Simulation summary

rhombohedral KNbO3 [R3m] by r2SCAN → volume per atom 13 Å³ per atom; vs experimental value: KNbO3 (P4mm): volume = 12.98 Å³/atom (diffraction)